First-principles data

Formula	Symmetry	System	Method	Remark	Result	measured
LuAuSSe	I41md	-	DFT (PBE)	-	mean atomic volume 23.0 Å³/atom	-
WMoSe3Te	-	two-dimensional crystal	HSE03	-	theoretical smallest direct gap 1.678 eV	-
zinc cadmium tungsten nitride (ZnCd2WN4)	Pc	-	GLLB-SC	-	effective mass of electrons 0.69 m0	-
Co (cobalt metal)	Fm-3m	-	MEAM (force field)	-	shear modulus (VRH average) 88.34 GPa; polycrystalline Young's modulus (Hill) 230.2 GPa; C11 279.3 GPa; C12 152.3 GPa; C44 110.2 GPa; Poisson's ratio (Voigt–Reuss–Hill average) 0.303	Young's modulus = 199.7 GPa (β (fcc), 298 K), C11 = 225 GPa (298 K), C12 = 160 GPa (298 K), C44 = 92 GPa (298 K), Poisson's ratio = 0.337 (β (fcc), 298 K); Co (P63/mmc): shear modulus = 75 GPa
intermetallic AgNiCuAl	P4mm	-	DFT (PBE)	doubtful	mean Fermi velocity ⟨vF⟩ 6.583 10⁵ m/s	-
ZrMo3Fe3Sn6	Cmm2	-	PET-OMat-S (machine-learned potential)	-	lowest optical phonon frequency at Γ (imaginary shown as negative) 54.16 cm-1	-
CaH2O2	-	sheet	DFT-LDA	-	EA 0.73 eV	-
Pb2Si3C5	C2	-	DFT (PBEsol)	-	mean atomic volume 13.1 Å³/atom	-
CrI2 (chromous iodide)	P21	(010) biaxial strain, ε = +3%	r2SCAN+D3(BJ)	-	max. atomic spin moment ms 3.829 Bohr magnetons; strain energy 9.455 meV atom⁻¹; average in-plane normal stress (+ tensile, − compressive) 1.468 GPa	unstrained CrI2 (Cmc21): ordered moment = 2.95 μB (for Cr, 8 K, time-of-flight neutron powder diffraction)
ordered AlSb0.25As0.75	P-43m	-	r2SCAN meta-GGA	-	ΔEf -0.51 eV per atom	-
niobium tungsten molybdenum sulfide (NbWMo2S8)	Imm2	(010) biaxial strain, ε = -0.5%	GFN1-xTB (tight binding)	doubtful: it relaxed to a cell whose proportions differ from the given one's by over 8%	mean atomic volume 17.0 Å³/atom	-
Hg11Ga4P4Cl16	C2/m	-2% strain applied along the [001] axis	r2SCAN+D4	-	effective mass of electrons 0.67 m0	-
rubidium tantalum niobium oxide (Rb3TaNb2O9)	Cm	at the lattice parameters of K3TaNb2O9	DFT (PBEsol)	-	mean nearest-neighbour (NN) spacing 2.095 Å; mean Rb-site bond distance (CN = 12) 2.827 Å	-
ruthenium nickel silicide (RuNiSi4)	R-3m	at 10 GPa	DFT (PBEsol)	-	relative change in volume ΔV/V0 -5.205 %	-
SrAsFeMnO6	R3	-	MS2	-	max. atomic spin moment ms 2.547 Bohr magnetons	-
intermetallic MgAl2	P-3m1	-	DFT (PBEsol)	-	density of electronic states g(E) within roughly 0.2 eV on either side of the Fermi level 0.361 states/eV per atom; mean Fermi velocity ⟨vF⟩ 11.60 10⁵ m/s	-
Zn7SeSTe5	Cm	-	PET-MAD-S 1.6 (machine-learned potential)	-	bulk modulus 51 GPa	-
platinum nickel silicide (PtNiSi2)	Pmn21	(001) biaxial strain, ε = -1%	PET-MAD-S 1.6 (machine-learned potential)	-	mean atomic volume 13.5 Å³/atom	-
barium strontium cobalt fluoride (BaSr3Co4F16)	Cm	-	PBE+U	-	magnetization M 0.50 μB per atom	-
TeCrO6	Pm	-	LDA+U	-	effective mass of electrons 0.99 m0	-
In3PAs2	I-4m2	(001) plane strained biaxially by +3%, remaining dimensions unchanged	SevenNet-l3i5 (machine-learned potential)	-	strain energy 16.64 meV atom⁻¹; average in-plane normal stress (+ tensile, − compressive) 2.915 GPa	-
BaSrTi2O6 (BST 50/50)	P4mm	-	DFT (PBEsol)	doubtful	hole eff. mass (directional harmonic avg.) 1.158 m0	-
KFe3Al8O17	Cm	-	PBE+U	-	ΔEf -2.90 eV per atom	-
AuAlI4	R-3m	-	r2SCAN meta-GGA	doubtful: it includes the strain energy of another functional's geometry	ΔEf -0.30 eV per atom	-